Q: What does DFT (r2SCAN) give for YCuAsI (P-3m1, No. 164)?
A: The optical permittivity ε_opt is 8.44, the lowest optical phonon frequency at Γ is 3 cm^-1, the frequency of the highest optical mode at the Γ point (LO–TO splitting included) is 231 cm^-1 and the average polar-mode frequency ⟨ω⟩ is 124 cm^-1.

Q: What does hybrid DFT (HSE06) give for Ba2ThMn2Sb4 (C2/m)?
A: The calculated smallest direct gap is 0.57 eV.

Q: What does r2SCAN with spin-orbit coupling give for Bi2HgTe4 (R-3m)?
A: The signed inversion gap at the r2SCAN level (positive if normal, negative if inverted) is -0.11 eV.

When Ni2B (I4/mcm) is measured, the volume is 8.82 Å³/atom (diffraction).
Task: estimate the DFT (r2SCAN) result for Ni2B (I4/mcm).
Answer: average volume per atom 9 A^3/atom

Task: estimate the DFT (r2SCAN) result for NaGeAs (P6_3mc, No. 186).
Answer: crystal density 4.03 g/cm3, signed distance to the hull of all other phases (positive above) 5 meV atom⁻¹ and cohesive energy of the solid 2.96 eV per atom

Task: estimate the DFT (r2SCAN) result for L12 TaRh3 (Pm-3m).
Answer: ρph(300 K) along the best-conducting direction (r2SCAN) 8.40 μΩ cm, ρ_max/ρ_min over crystal directions in r2SCAN 1, electrical resistivity due to phonon scattering at 77 K, calculated with Ziman's formula and the r2SCAN functional 1.07 μΩ cm, phonon-limited temperature coefficient of resistivity α (r2SCAN, 300 K) 0.37 % per K, Drude momentum relaxation time at T = 300 K calculated with r²SCAN 18.3 fs and unscreened plasma frequency ωp from the r²SCAN functional 5.64 eV

Q: What does derived from r2SCAN+U and from harmonic phonons (PBEsol) give for Ca2NiFeO6 (R-3, No. 148)?
A: The CV per unit volume at 298 K from PBEsol harmonic phonons is 3.22 MJ/(m³·K).

Q: What does DFT (r2SCAN) give for KTl2 (P6_3/mmc, No. 194)?
A: The magnetic moment per atom is 0.0 μB/atom.

Q: What does hybrid DFT (HSE06) give for Li2Ge3ON4 (Cm, No. 8)?
A: The calculated smallest direct gap is 3.28 eV.

Q: What does hybrid DFT (HSE06) give for Bi2ScGaO6 (R3, No. 146)?
A: The average volume per atom is 13 A^3/atom.

Task: estimate the r2SCAN+rVV10 result for NiBi6Br (Cm, No. 8) (no spin).
Answer: formation energy per atom -0.1 eV per atom

Q: What does DFT (PBE) give for Li2IrAl (Fm-3m, No. 225)?
A: The average volume per atom is 13 A^3/atom.

Task: estimate the r2SCAN+rVV10 result for corundum-type Ti2O3 (R-3c).
Answer: magnetic moment per atom 0.0 μB/atom

Q: What does hybrid DFT (HSE06) give for Ge3Cl4F4 (C2, No. 5)?
A: The calculated band gap is 3.7 eV.

Q: What does DFT (r2SCAN) give for CaAl2Si2-type BaMg2As2 (P-3m1)?
A: The average volume per atom is 27 A^3/atom.

Task: estimate the RPBE result for Mg3In (Fm-3m, No. 225) (compare: structure).
Answer: volume calculated with the RPBE functional 23.76 A^3/atom and formation energy computed using the RPBE functional -0.026 eV per atom